DFT results

## LaPtAs (I41md), +3% biaxial strain in the (110) plane
PBEsol results
mean atomic volume: 23 A^3/atom

## Fr3CsPt2H4 (Amm2), +3% biaxial strain in the (100) plane
HSE06 results
calculated bandgap: 2.0 eV

## hexagonal Co₃N, (112̄0) plane strained biaxially by -1.5%
PBEsol results
out-of-plane strain normal to (112̄0): 1.552 %

## ordered Hg₀.₂₅Zn₀.₇₅Te (Amm2)
r2SCAN results
mean atomic volume: 30 A^3/atom

## ZnAlBO₄ (I4̄), (001) plane strained biaxially by -1.6%
HSE06 results
calculated smallest direct gap: 6.484 eV

## TlTeS (P1), (001) plane strained biaxially by +2.25%
rev-vdW-DF2 results
mean atomic volume: 31 A^3/atom

## Sn₂HfGeN₄ (Cm), +3% axial strain along [010] at fixed cross-section
PBEsol results
total energy per atom referenced to zero strain: 7.593 meV atom⁻¹
uniaxial tensile stress (negative in compression): 5.221 GPa

## L12 Mn₃Ge
LDA results
N(E) within ~0.2 eV of E_F: 1.125 states/eV per atom
⟨v_F⟩: 1.932 10⁵ m/s
DOS spin polarization near E_F: 66.98 %
maximum local spin moment: 1.568 μ_B
experimental value: ordered moment 0.87 μB (powder, for Mn, saturation magnetisation per Mn)